Calculated properties

Formula; Space group; System; measured; Theory; Volume [Å³ per atom]
BeFeCrO4; Pnma; -; -; r2SCAN+U; 9.3
Ge3Te2Se; P-3m1; -; -; r2SCAN+rVV10; 24.6
Mn₂RhIr; #65; -; -; r2SCAN meta-GGA; 13.6
NaTh₂B₃N₆; #2; -; -; r2SCAN+rVV10; 12.0
NbPd₃Te₃; #62; -; -; r2SCAN+rVV10; 21.9
L12 ZrPt₃; -; -; volume = 15.88 Å³/atom (diffraction); r2SCAN meta-GGA; 16.3
NiFeAl₂S₅; #10; -; -; r2SCAN+rVV10; 16.8
ZnGeAsP; #24; -; -; r2SCAN+rVV10; 20.9
Ir₆Ge; #11; -; -; r2SCAN meta-GGA; 14.7
tin(II) selenide; #198; -; SnSe (Fm-3m): volume = 27.27 Å³/atom (diffraction); vdW-DF3-opt2; 28.9
CuIn₂WO₄; #10; -; -; r2SCAN meta-GGA; 13.8
Rh3V2O10; P21/c; -; -; r2SCAN meta-GGA; 12.8
BaInReO₆; #163; -; -; r2SCANh; 15.8
Nd₃Co₁₁B₄; #191; -; volume = 12.37 Å³/atom (diffraction); r2SCAN meta-GGA; 12.2
Y2Mn2O3S2; I-4m2; -; -; r2SCAN meta-GGA; 16.1
sodium antimonate; #63; -; NaSbO3 (R-3): volume = 12.92 Å³/atom (diffraction); r2SCAN meta-GGA; 11.8
Mg3WP4; P-1; -; -; r2SCAN+rVV10; 20.0
Zr₂CO₂; #164; -; -; r2SCAN+rVV10; 11.8
MnFeGa2; Pmmm; -; -; r2SCAN meta-GGA; 13.5
wurtzite CdTe; P63mc; -; CdTe (F-43m): volume = 34.01 Å³/atom (diffraction); r2SCAN+rVV10; 34.7
Hf₃O₄; #15; -; -; r2SCAN meta-GGA; 13.2
Sr₂MoO₅; #62; -; -; r2SCAN meta-GGA; 13.6
VWFe₆; #187; -; -; r2SCAN meta-GGA; 12.4
Sr₅P₃; #166; -; -; r2SCAN meta-GGA; 31.3
body-centered tetragonal niobium dioxide; #88; no spin; NbO2 (I41/a): volume = 11.71 Å³/atom (diffraction); r2SCAN+rVV10; 11.7
TiTeF₈; #61; -; -; r2SCAN+rVV10; 14.1
LiYVO₄; #62; -; -; r2SCAN+U; 12.8
Sr₅O₄; #166; -; -; r2SCAN meta-GGA; 20.3
HfZrMoAu; #129; -; -; r2SCAN meta-GGA; 18.9
YRhSb; #62; -; -; r2SCAN meta-GGA; 21.2
NiSbAs; #9; -; -; HSEsol; 19.5
Li5MgAl3TiF20; Cmm2; -; -; r2SCAN meta-GGA; 10.0